Simulation summary

As measured, ZnTe (P63mc) has a band gap of 2.3 eV (nanostructure, micro-photoluminescence of single nanowires at room temperature).
Q: What does HSEsol give for wurtzite ZnTe (biaxially strained by +1.5% in the (10-10) plane)?
A: The calculated band gap is 1.93 eV.

Task: estimate the PET-OMat-S (machine-learned potential) result for rhombohedral Al5Ga2As2Sb5 [R3m] (uniaxially strained by +1.2% along [0001]).
Answer: lowest optical phonon at the zone centre (negative if imaginary) 29.11 cm⁻¹

Q: What does HSE06 hybrid DFT give for V5RhSi2 [P-4m2] (remark: doubtful: it includes the strain energy of another functional's geometry)?
A: The formation energy is -0.69 eV per atom.

Task: estimate the DFT (PBEsol) result for SrV2O6 [C2/m].
Answer: lowest optical phonon at the zone centre (negative if imaginary) 92.19 cm⁻¹, mean electronic relative permittivity 5.073 and long-wavelength refractive index (mean over directions) 2.252